{"compound": "wurtzite-derived Mg₂PN₃", "method": "HSE06 hybrid DFT", "calculated band gap [eV]": 5.06, "experiment": "optical gap 5.0 eV (at an unstated temperature, by diffuse reflectance spectroscopy)"}